First-principles data

RbLi2F3 (I4/mmm, no. 139)
functional: GGA-PBEsol
formation energy from the elements: -2.9 eV/atom

ScBi3Se4Te2 (Cm, no. 8)
functional: mTASK
electron band mass: 0.34 m₀

Ca4NBiTe (Cmcm, no. 63)
functional: GGA-PBEsol
remark: doubtful
ε(0): 20

La6Zn4AlGa (I4/mmm)
functional: OFR2
remark: doubtful: it includes the strain energy of another functional's geometry
formation energy from the elements: -0.4 eV/atom

LaBS3 (C2/m, no. 12)
functional: evGW0@r²SCAN
calculated direct gap E_g,dir: 3.947 eV
expt.: LaBS3 (Pna21): band gap = 2.9 eV (powder, diffuse reflectance)

Cd4ZnSe5 (R-3m)
functional: DFT-LDA
D(E) averaged from about 0.2 eV below to about 0.2 eV above E_F: 0.350 states/eV per atom

BaAu2Ni (R-3m, no. 166)
functional: MACE-MPA-0 (machine-learned potential)
Voigt–Reuss–Hill shear modulus: 21.38 GPa
polycrystalline Young's modulus (Hill): 56.16 GPa
second-order elastic constant C11: 100.2 GPa
second-order elastic constant C12: 37.52 GPa
second-order elastic constant C13: 26.22 GPa
second-order elastic constant C33: 77.00 GPa

Ca4CdCuO6 (C2/m, no. 12)
functional: HSE
transverse wave speed c_T in a polycrystalline solid: 3.271 km s⁻¹
θ_D from elastic constants: 458.7 K

Au2Ag2SnSb (I4mm)
functional: HSE
formation energy from the elements: 0.0 eV/atom

BeTa (Cmcm, no. 63)
functional: HSE
D(E) averaged from about 0.2 eV below to about 0.2 eV above E_F: 0.469 states/eV per atom
average Fermi velocity: 5.563 10⁵ m/s

NbPd2Al (P4/mmm, no. 123), P = 6 GPa
functional: r²SCAN
V/N: 15 Å3/atom

Fr2WOCl5 (I4mm, no. 107), (001)-plane biaxial strain: +1%
functional: SG4
strain energy E_s: 0.240 meV atom⁻¹
mean in-plane normal stress in the tension-positive convention: 0.119 GPa